Calculated properties

Formula  Space group  Functional  Result  observed
BaAl2Te4  I422  r²SCAN  computed minimum vertical gap between the valence and conduction bands 2.12 eV  -
BaMgSe2  R-3m  r2SCANh  computed minimum vertical gap between the valence and conduction bands 3.21 eV; density 4.78 g/cc; ΔE vs. competing phases 126 meV/atom  -
NaCuO  I4/mmm, tetragonal  HSE06  computed minimum vertical gap between the valence and conduction bands 2.82 eV  -
TlI  I-43m, cubic  HSE06  computed minimum vertical gap between the valence and conduction bands 4.04 eV  TlI (Cmcm): band gap 2.87 eV (single crystal, 2 K, polarised reflectance)
Ag2ZnTe2  P42/nmc  HSE06  computed minimum vertical gap between the valence and conduction bands 0.31 eV  -
Cs2KSbBr6  Fm-3m  HSEsol  computed minimum vertical gap between the valence and conduction bands 3.54 eV; computed fundamental gap including spin–orbit effects 3.42 eV; density 3.77 g/cc; ΔE vs. competing phases 38 meV/atom  -
K2MgBr4  Cmmm, orthorhombic  HSE06  computed minimum vertical gap between the valence and conduction bands 5.15 eV  -
RbVMoCl6  P312, trigonal  r2SCAN+U+rVV10  computed minimum vertical gap between the valence and conduction bands 2.94 eV  -
CsPF6  Fm-3m, cubic  r2SCAN0  computed minimum vertical gap between the valence and conduction bands 10.65 eV; density 2.37 g/cc; ΔE vs. competing phases 35 meV/atom  -
BiAs3Te6  Cm, monoclinic  HSE06  computed minimum vertical gap between the valence and conduction bands 0.86 eV  -
LiBa2Fe2N3  C2/c, monoclinic  r²SCAN  computed minimum vertical gap between the valence and conduction bands 0.77 eV  -
AlSiTe3  R-3, rhombohedral  HSE06+D3  computed minimum vertical gap between the valence and conduction bands 1.80 eV; density 5.44 g/cc; ΔE vs. competing phases -76 meV/atom  -